Computed values

With GW (G0W0@PBEsol), we obtain for AlGaO3 (R32) a theoretical smallest valence-to-conduction band gap at the same k-point of 6.496 eV. In experiments on AlGaO3 (alloy, R-3c), the band gap is 6.45 eV (film, XPS energy-loss onset).